[rVV10] SnBi4S7 [P-3m1], +1.2% uniaxial strain along [11-20]: mean atomic volume = 26.7 Å³ per atom
[r2SCAN] HfZrCuZn [P4mm, #99]: density of states N(E) averaged over approximately EF ± 0.2 eV = 0.958 states/eV per atom, average Fermi velocity = 2.376 10⁵ m/s, direction-averaged Drude plasma frequency = 3.709 eV, in-plane Drude plasma frequency = 3.664 eV, unscreened plasma frequency along c = 3.799 eV, ⟨ρλ⟩ (orientational average) = 12.35 10⁻¹⁶ Ω m²
[PBEsol] CaYIr2Ga [Imm2, #44]: enthalpy of formation = -0.68 eV per atom
[rVV10] In2AlAs2Sb [Imm2, #44]: mean atomic volume = 30.2 Å³ per atom
[HSE06+BSE] AlBN2 [P-4m2, #115], +2% isotropic strain within the (001) plane: 589 nm refractive index with excitonic contributions included = 2.142
[MACE-MPA-0 (machine-learned potential)] super-Cmcm InSb, uniaxial [001] strain of +2.4%, laterally clamped (remark: doubtful: it relaxed to a cell whose proportions differ from the given one's by over 8%; without LO-TO splitting): highest phonon wavenumber at q = 0 (without LO–TO splitting) = 131 cm-1 [measured: unstrained InSb (zincblende, F-43m): highest zone-centre phonon = 179.6 cm⁻¹ (300 K, polarized micro-Raman)]
[PBEsol] LaCaAuAg [F-43m] (remark: without LO-TO splitting): highest phonon wavenumber at q = 0 (without LO–TO splitting) = 171 cm-1
[HSE06] CuZn2Ge [Pmm2, #25]: enthalpy of formation = 0.12 eV per atom
[HSE06] Au2SnCuIn2 [P-4m2, #115]: enthalpy of formation = -0.09 eV per atom
[vdW-DF3-opt1] GeSe2 [I41/amd]: lowest optical-branch frequency at the BZ center (negative for an imaginary mode) = -48.16 cm-1
[evGW0@r2SCAN] Cd2HgMgS4 [Pmm2, #25]: computed minimum vertical band gap = 2.129 eV
[r2SCAN] Ca2AuGa3 [Cm, #8]: mean atomic volume = 21.1 Å³ per atom